Simulation summary

tetragonal AgMg2AlTe4 [I-42m, #121], at a pressure of 1.5 GPa
functional: HSEsol
calculated smallest direct gap: 2.763 eV

rhombohedral TiNb4 [R-3m, #166]
functional: LDA
density of states within about 0.2 eV of the Fermi level: 1.570 states/eV per atom

Cu2InCoSe4 [I-42m]
functional: PBEsol
net moment: 0.29 μB per atom

tetragonal Ta2NbPt [P4/mmm, #123]
functional: PET-OMat-S (machine-learned potential)
lowest optical phonon at the zone centre (negative if imaginary): 71.61 cm⁻¹

L12 Ag3In, strained +3.6% in shear between [110] and [001]
functional: HSE06
density of states within about 0.2 eV of the Fermi level: 0.245 states/eV per atom
mean Fermi velocity: 14.14 10⁵ m/s
shear stress: 1.823 GPa

orthorhombic Mg2GeO4 [Fddd, #70]
functional: PET-OMat-S (machine-learned potential)
remark: without LO-TO splitting
top optical phonon: 748 cm⁻¹
experiment: Mg2GeO4 (Fd-3m): highest zone-centre phonon 777 cm⁻¹ (powder, Raman)

AgLiTe [Pnma]
functional: HISS
calculated smallest direct gap: 1.945 eV

rhombohedral Ba4MgSe5 [R-3m, #166]
functional: HSE06
calculated band gap: 2.64 eV

rhombohedral Mg5SSe3Te [R3m, #160]
functional: r2SCAN+rVV10
calculated smallest direct gap: 2.034 eV

rhombohedral ordered Mg0.5Hg0.5S [R3m, #160]
functional: N12
remark: doubtful
mean electronic relative permittivity: 5.990
long-wavelength refractive index (mean over directions): 2.447

orthorhombic Ti4Ta4SiGe3 [Amm2, #38], +2.4% biaxial strain parallel to (100), zero out-of-plane strain
functional: HSE03
calculated band gap: 0.00 eV

Rb4SSe [R-3m]
functional: r2SCAN+rVV10
calculated band gap: 2.17 eV

rhombohedral GaAl4N2As3 [R3m, #160], +1.5% biaxial strain parallel to (0001)
functional: LDA
volume: 17.4 Å³ per atom

Rb2ZrCl2I4 [C2/m], +1.5% biaxial strain in the (001) plane
functional: PBEsol
remark: without LO-TO splitting
top optical phonon: 310 cm⁻¹

hexagonal Nb4B2SnGe [P-6m2, #187]
functional: HSEsol
volume: 15.2 Å³ per atom

SrMgZnN2 [I4mm]
functional: PBEsol
density of states within about 0.2 eV of the Fermi level: 0.036 states/eV per atom

rhombohedral Sn2Ge2SSe3 [R3m, #160], uniaxial strain ε = -1.5% along [11-20]
functional: MACE-MPA-0 (machine-learned potential)
lowest optical phonon at the zone centre (negative if imaginary): 39.80 cm⁻¹

triclinic AgCuCdGeSe3S [P1, #1]
functional: PET-OMAD-S+D3(BJ) (machine-learned potential)
energy of formation: -0.27 eV per atom

pseudocubic Si3P4 [P-43m, #215]
functional: MACE-MPA-0+D3(BJ) (machine-learned potential)
bulk modulus: 92 GPa

V6AlZn [Amm2]
functional: PET-OMat-S (machine-learned potential)
lowest optical phonon at the zone centre (negative if imaginary): 81.35 cm⁻¹

2H-Si0.5Ge0.5
functional: PBEsol
remark: doubtful: two programs disagree under PBEsol
mean lattice thermal conductivity at 300 K: 100.3 W/(m K)
lattice thermal conductivity across the c axis at 300 K: 104.4 W/(m K)
lattice thermal conductivity along the c axis at 300 K: 92.23 W/(m K)
mean lattice thermal conductivity at 300 K with a single isotope of each element: 131.6 W/(m K)

TiPSe [Immm]
functional: r2SCAN
lattice constant a: 3.400 Å
lattice constant b: 4.853 Å
lattice constant c: 12.11 Å
density: 5.246 g/cm³
mean distance to the nearest neighbour: 2.506 Å

monoclinic TaAlSeCl4 [C2, #5]
functional: PBEsol
energy of formation: -0.94 eV per atom

hexagonal Hf5TiS6 [P-62m, #189], +1% biaxial strain parallel to (0001)
functional: PBEsol
density of states within about 0.4 eV of the Fermi level: 0.162 states/eV per atom
energy relative to the unstrained cell: 2.617 meV/atom
mean in-plane stress, positive in tension: 2.567 GPa